Calculated properties

crystal	symmetry	case	method	remark	result	experimental value
CdHgMg$_{3}$Se$_{5}$	Cm	-	r2SCAN50	-	strong-absorption onset (α = 10 μm⁻¹) 4.292 eV; 589 nm reflectivity 13.71 %; n(589 nm) 2.176; imaginary refractive index (589 nm) 0.000; n(193 nm) 2.616; imaginary refractive index (193 nm) 1.067	-
MoAl$_{5}$	R$\bar{3}$c	gallium atom occupying an aluminum lattice site (next to 9 Al and 3 Mo), substituted fraction x = 1/40	r2SCAN+rVV10	-	ΔE$_{sub}$ 0.3 eV	-
Sr$_{2}$BeP$_{2}$	Cmc2$_{1}$	-	r2SCAN	-	lattice parameter a 3.990 Å; b-axis length 17.04 Å; c lattice constant 7.295 Å	-
HfZn8	I4/mmm	-	HSE06	-	DOS within ~0.2 eV of E$_{F}$ 0.279 states/eV per atom	-
rhombohedral LiNbO$_{3}$	R3c	germanium atom occupying a niobium lattice site, substituted fraction x = 1/8	PBEsol	-	ΔE$_{sub}$ 6.2 eV	-
Ta$_{4}$Ti$_{3}$C$_{7}$	R3m	silver atom occupying a titanium lattice site (site 3 of 3), 11.1% Ag doping	r2SCAN	-	lattice parameter a 3.135 Å; c lattice constant 53.65 Å; ⟨d⟩ from the doped site to its 6 NNs 2.356 Å; volume change per atom 1.431 %	-
HfAu$_{4}$Ga(100)	Cmmm	4.9 Å thick film	HSE06	-	computed E$_{gap}$ 0.0 eV	-
VMoS3Se	Cm	-	SOGGA11	-	DOS within ~0.4 eV of E$_{F}$ 0.410 states/eV per atom; electron spin polarization in an energy window around E$_{F}$ -7.74 %; maximum site-projected spin moment 0.448 Bohr magnetons	-
Mn$_{2}$Ag$_{2}$AlS$_{6}$(110)	C2/m	9.7 Å thick film	HSEsol	doubtful	electron affinity (EA) 5.6 eV	-
Fe2CoPd8	C2/m	-	PBEsol	-	lattice parameter a 13.75 Å; b-axis length 3.812 Å; c lattice constant 5.974 Å; density ρ 11.20 g/cm3; mean nearest-neighbour distance 2.618 Å; ∠(a, c) of the conventional cell 104.6 degrees	-
orthorhombic CdP$_{2}$	-	aluminum atom occupying a phosphorus lattice site (site 2 of 2), substituted fraction x = 1/16	r2SCAN	-	computed maximum bandgap in the neighbourhood of the Fermi energy 0.618 eV; computed gap between the highest occupied and lowest unoccupied levels 0.618 eV	undoped CdP2 (P43212): band gap = 2.02 eV (single crystal, 293 K)
MgIrP	P$\bar{6}$2m	-	SCAN	doubtful: it includes the strain energy of another functional's geometry	formation enthalpy -0.7 eV per atom	-